L12 ZrRh3; DFT-r2SCAN; mean formation energy of a set of vacancies: 2.41 eV
triclinic NiSnF8 (nickel tin fluoride) (P-1, No. 2); r²SCAN+rVV10; modulus of rigidity (G): 20 GPa; elastic modulus: 50 GPa
trigonal InGa2Se3 (indium gallium selenide) (P-31m, No. 162); DFT-HSE06; calculated E_g (direct): 1.08 eV; calculated E_g (with SOC): 1.05 eV
zinc-blende GaP (F-43m); DFT-r2SCAN; V/N: 20.3 Å³ per atom; vs measured: volume = 20.24 Å³/atom (diffraction)
InGa3Sb4 (Pmn21), (100) surface; DFT-r2SCAN; specific surface energy: 0.45 J/m²
monoclinic V2MoO8 (vanadium molybdenum oxide) (Cm, No. 8); DFT-r2SCAN; ρ_calc: 3.71 g/cc; formation energy with respect to competing phases: 18 meV atom⁻¹; cohesion energy: 5.71 eV/atom
monoclinic intermetallic Pd3Au3Hg2Cd5 (C2/m, No. 12); DFT-r2SCAN; bulk modulus B_0: 101 GPa
hexagonal Sr7H12Br2 (P-6, No. 174); DFT-r2SCAN; V/N: 16.7 Å³ per atom